First-principles data

tetragonal Co3Ga2Al (I4/mmm, No. 139) (I4/mmm ordered phase, 67% dissimilar pairs) was studied in SevenNet-0 (machine-learned potential), where its Hill shear modulus equals 62.92 GPa, its Hill-averaged Young's modulus equals 169.7 GPa, its highest Gamma-point phonon wavenumber of the calculated cell equals 293.5 1/cm, its total energy with respect to the P4/mmm-ordered phase equals 4.551 meV atom⁻¹, its polycrystalline Poisson's ratio ν (Hill average) equals 0.349 and its longitudinal wave velocity of the polycrystalline aggregate equals 5.815 km s⁻¹. Within OFR2, monoclinic Cr6Al2GaB6 (C2/m, No. 12) ((100) plane strained biaxially by +3%) is found to have a DOS within ~0.4 eV of E_F of 0.648 states/eV per atom. Within HSE12s, rhombohedral CoPd2PtTe6 (R-3, No. 148) (pressure: 0.5 GPa) is found to have a calculated bandgap energy of 0.00 eV. Within WC, cubic LiSe2 (Pa-3, No. 205) is found to have a DOS within ~0.4 eV of E_F of 0.833 states/eV per atom. Within r²SCAN+D3(BJ), monoclinic YIrAgAl5 (C2/m, No. 12) (under uniaxial strain of -2% in the [010] direction) is found to have a mean atomic volume of 17.7 Å³/atom. monoclinic CrWCo10 (Cm, No. 8) was studied in WC (remark: doubtful: it includes the strain energy of another functional's geometry), where its ΔH_f equals 0.04 eV/atom. Cd3AlGa2Bi3Te3 (Cm) (Cm order with 67% unlike pairs) was studied in DFT-r2SCAN, where its mean atomic volume equals 33.6 Å³/atom. Within MS-B86bl, Pd6SiC2 (P-6) (on the lattice of Ti6SiC2) is found to have a DOS within ~0.2 eV of E_F of 0.264 states/eV per atom. monoclinic Pb6STe5 (C2/m, No. 12) ((010) plane strained biaxially by +1%) was studied in GFN1-xTB (tight binding), where its mean atomic volume equals 29.0 Å³/atom. cubic BaNi4InO7 (F-43m, No. 216) (ferromagnetic alignment) was studied in DFT-r2SCAN, where its mean atomic volume equals 12.7 Å³/atom. Within r²SCAN+D3(BJ), trigonal ordered VPtSe2.5Te1.5 (P3m1, No. 156) (remark: doubtful: it includes the strain energy of another functional's geometry) is found to have a ΔH_f of -0.54 eV/atom. Within SevenNet-l3i5 (machine-learned potential), cubic BaPbHf2O6 (Fm-3m, No. 225) is found to have a longitudinal wave velocity of the polycrystalline aggregate of 5.573 km s⁻¹, a v_t (polycrystal) of 3.164 km s⁻¹ and a Debye temperature Θ_D from the average sound velocity of 428.4 K. tetragonal UPTe (P4/nmm, No. 129) was studied in N12, where its ΔH_f equals -0.74 eV/atom. Within DFT-r2SCAN, hexagonal BaGe3O4 (P-62c, No. 190) ((10-10) plane strained biaxially by +0.8%) is found to have a calculated bandgap energy of 2.56 eV. Within DFT-PBEsol, hexagonal Y6FeBi2 (P-62m, No. 189) is found to have a net magnetization of 0.05 μ_B/atom. Within r²SCAN+D4, C4H12Br4CuN2 (C2/c) (at 12 GPa) is found to have a mean atomic volume of 8.9 Å³/atom. rhombohedral P (R-3m, No. 166) (under uniaxial strain of +1.2% in the [0001] direction) was studied in HSE06+D3, where its a-axis length equals 8.403 Å, its lattice parameter c equals 11.30 Å, its mass density equals 1.786 g/cc, its average nearest-neighbor distance equals 2.177 Å, its minimum distance from P to its nearest neighbors equals 2.177 Å and its largest P–ligand distance in the first coordination shell equals 2.178 Å. When unstrained P (yellow (white) phosphorus, I-43m) is measured, the density is 1.82 g/cm³ (293 K). orthorhombic W2Nb (Cmcm, No. 63) was studied in DFT-HSE06, where its DOS within ~0.2 eV of E_F equals 0.361 states/eV per atom. Within DFT-PBEsol, BaTa4C6 (P4/mmm) (+2% uniaxial strain along [110]) is found to have a mean atomic volume of 14.8 Å³/atom. Within PET-OMAD-S (machine-learned potential), hexagonal RbAlPH (P63mc, No. 186) is found to have a mean atomic volume of 21.3 Å³/atom. Within PET-OMat-S+D3(BJ) (machine-learned potential), beta-TeO2 (Pbca, No. 61) (under uniaxial strain of +0.8% in the [001] direction) is found to have a mean atomic volume of 15.2 Å³/atom. In the lab, unstrained TeO2 (Pbca) shows a volume of 15.36 Å³/atom (diffraction). Within MACE-MPA-0 (machine-learned potential), rhombohedral CsNaTlBi (R3m, No. 160) is found to have an elastic stiffness coefficient c44 of 4.71 GPa, a polycrystalline Poisson's ratio ν (Hill average) of 0.297, a longitudinal wave velocity of the polycrystalline aggregate of 1.766 km s⁻¹, a v_t (polycrystal) of 0.949 km s⁻¹ and a Debye temperature Θ_D from the average sound velocity of 90.08 K. monoclinic C4H7BrINTe2 (Cc, No. 9) (under uniaxial strain of +2% in the [001] direction, other dimensions fixed) was studied in DFT-r2SCAN (remark: doubtful: a control may not isolate what it is meant to, or may not be quite as described), where its calculated smallest valence-to-conduction band gap at the same k-point equals 2.011 eV. triclinic PbBiAsSe5 (P-1, No. 2) was studied in DFT-PBEsol, where its mean atomic volume equals 26.7 Å³/atom. Within DFT-r2SCAN, trigonal CV2 (P-3m1, No. 164) (under uniaxial strain of +2.4% in the [0001] direction, other dimensions fixed) is found to have an average nearest-neighbor distance of 2.026 Å, a minimum distance from C to its nearest neighbors of 2.026 Å and a largest C–ligand distance in the first coordination shell of 2.026 Å. Within DFT-HSE06, Sr2PdLi (P4/mmm) is found to have a DOS within ~0.2 eV of E_F of 0.452 states/eV per atom and a Fermi velocity averaged over the Fermi surface of 7.251 10⁵ m/s. tetragonal Cu2ZnGeS4 (P-42m, No. 111) was studied in DFT-PBEsol, where its mean atomic volume equals 18.2 Å³/atom. Within DFT-PBEsol, hexagonal Hf4Si2GeZn (P-6m2, No. 187) is found to have a mean atomic volume of 19.2 Å³/atom. Within DFT-r2SCAN, tetragonal ScRhAuSn (I-4m2, No. 119) is found to have a DOS within ~0.2 eV of E_F of 0.548 states/eV per atom and a Fermi velocity averaged over the Fermi surface of 3.936 10⁵ m/s. hexagonal TlCoCl3 (P63/mmc, No. 194) (spin spiral, turn angle 90°) was studied in AM05, where its calculated bandgap energy equals 0.00 eV. Within BLYP, monoclinic Ba2BiSbO6 (Cm, No. 8) is found to have a calculated bandgap energy of 0.65 eV. orthorhombic Mo2IrCo5 (Amm2, No. 38) (under +0.75% shear between [010] and [100]) was studied in SCAN, where its DOS within ~0.2 eV of E_F equals 0.546 states/eV per atom, its spin polarisation in the vicinity of the Fermi level equals 18.68 % and its largest local magnetic moment (spin contribution) equals 1.169 Bohr magnetons.